First-principles data

compound & symmetry & case & theory & remark & result & expt. \\
\hline
Sc2CdO4 & R3m & - & r2SCAN+D3(BJ)-ATM & - & direction-averaged hole mass m$_{h}$ (harmonic mean) 1.650 m0 & - \\
In3GaSe3S & R3m & at 2 GPa & B3PW91 & - & calculated E$_{g}$ 1.5 eV & - \\
CuZnAs & P63mc & +1.6% biaxial strain in the (11-20) plane & r²SCAN & - & cell volume per atom 18 Å³ per atom & - \\
TaPd$_{2}$Ga & P4/mmm & - & GGA-PBEsol & - & lowest ω$_{opt}$(Γ) (< 0 if imaginary) 105.6 1/cm; ab-plane electron-phonon resistivity at 300 K 17.14 micro-ohm cm; phonon-limited electrical resistivity ρ$_{c}$ at 300 K 17.75 micro-ohm cm; total EPC strength λ 0.518; 300 K electron mean free path 6.413 nm & - \\
ordered AgZnInTe$_{0.5}$Se$_{2.5}$ & P1 & - & GGA-PBEsol & - & cell volume per atom 26 Å³ per atom & - \\
LiYI$_{4}$ & P2/m & - & HSE06+D3 & - & cell volume per atom 38 Å³ per atom & - \\
RuCu$_{2}$Ag & F$\bar{4}$3m & - & LDA & - & density of electronic states g(E) within roughly 0.2 eV on either side of the Fermi level 1.255 states/eV per atom; average electron speed at the Fermi level 1.296 10⁵ m/s; spin polarisation near the Fermi level -68.28 %; largest atomic spin magnetic moment 0.832 Bohr magnetons & - \\
AlB5P5As & Pm & +2% uniaxial strain along [010] & HISS & - & calculated smallest direct gap 1.143 eV; energy relative to the unstrained structure 5.165 meV atom⁻¹; uniaxial stress σ (positive in tension) 6.206 GPa & - \\
Li2InGaSe4 & I-4 & - & r²SCAN & - & cell volume per atom 25 Å³ per atom & - \\
Mg2C3 & C2/m & - & HSEsol & - & cell volume per atom 11 Å³ per atom & - \\
Hf$_{3}$Zn$_{2}$Ga & P$\bar{3}$m1 & - & GGA-PBEsol & - & formation energy per atom -0.3 eV atom⁻¹ & - \\
Sb$_{4}$S$_{5}$ & P2$_{1}$ & - & optB86b-vdW & doubtful: it includes the strain energy of another functional's geometry & formation energy per atom -0.2 eV atom⁻¹ & - \\
CsKPb$_{2}$O$_{3}$ & C2 & - & GGA-PBEsol & - & static relative permittivity 11 & - \\
delafossite CuGaO$_{2}$ & R$\bar{3}$m & +1.6% [0001] uniaxial strain, lateral dimensions fixed & HSE06 & - & calculated E$_{g}$ 2.3 eV & unstrained CuGaO2 (R-3m): band gap = 2.55 eV (powder, optical absorption) \\
PdGaSn & F-43m & - & LDA & - & density of electronic states g(E) within roughly 0.2 eV on either side of the Fermi level 0.347 states/eV per atom; average electron speed at the Fermi level 10.64 10⁵ m/s & - \\
Au$_{4}$H$_{4}$SeS$_{3}$ & Cm & - & r2SCAN+D3(BJ) & - & cell volume per atom 19 Å³ per atom & - \\